DFT results

Formula & Symmetry & Functional & Average volume per atom [Å3/atom] & measured \\
\hline
NdBi2O4I & P4/mmm & PBEsol & 18.5 & volume = 18.84 Å³/atom (diffraction) \\
LuMn2C2 & Fddd & MACE-MPA-0 (machine-learned potential) & 11.2 & - \\
Pt$_4$TaV$_3$ & Fmm2 & r²SCAN+D3(BJ) & 14.4 & - \\
Ga$_4$Hf$_3$Mg$_4$Rh$_4$Zr & P-43m & PET-OMat-S (machine-learned potential) & 17.1 & - \\
In$_3$La$_2$Mg$_3$YZn$_6$ & F222 & PBEsol & 21.4 & - \\
NZnZr$_2$ & Cmcm & PBEsol & 15.2 & - \\
La$_4$SbSeTe$_2$ & P2/m & PET-MAD-S 1.6 (machine-learned potential) & 32.8 & - \\
In2Al4Te5Se & Cm & PET-OMAD-S+D3(BJ) (machine-learned potential) & 28.7 & - \\
PtCu3 & P63/mmc & MACE-MPA-0 (machine-learned potential) & 13.0 & - \\
CaGa$_3$Rh & I4mm & PBEsol & 18.8 & - \\
C$_3$TaTi$_3$ & Cmcm & PBEsol & 11.4 & - \\
BiSbSc$_2$ & Pbcm & r²SCAN & 26.8 & - \\
CaGeO$_3$ & C2/c & PBEsol & 13.3 & CaGeO3 (Pnma): volume = 10.32 Å³/atom (diffraction) \\
ordered LaAl$_{0.5}$Ga$_{0.5}$ & Cmcm & HSE06 & 26.0 & - \\
Ni$_3$P$_4$PdZr$_3$ & Pm & r²SCAN & 15.2 & - \\
Ti8Co6PdPt & P2/m & MACE-MPA-0 (machine-learned potential) & 14.0 & - \\
BiLiSr & Pnma & PBEsol & 28.1 & - \\
Ca$_2$O$_5$STi$_2$ & Fmm2 & HSE06 & 14.0 & - \\
RuTa$_3$ & Fm-3m & MACE-MPA-0 (machine-learned potential) & 16.8 & - \\
SnSe2 & Fdd2 & PBEsol & 33.5 & SnSe2 (P-3m1): volume = 25.74 Å³/atom (diffraction) \\
MoPd3 & I4/mmm & SevenNet-0 (machine-learned potential) & 15.3 & - \\
hexagonal BiK$_3$ & P6$_3$/mmc & HSE06 & 45.6 & volume = 45.17 Å³/atom (diffraction) \\
Cl$_4$Cu$_2$KLi & I222 & PBEsol & 23.0 & - \\
FeIr$_4$Ru$_4$ & I4/mmm & PBEsol & 13.4 & - \\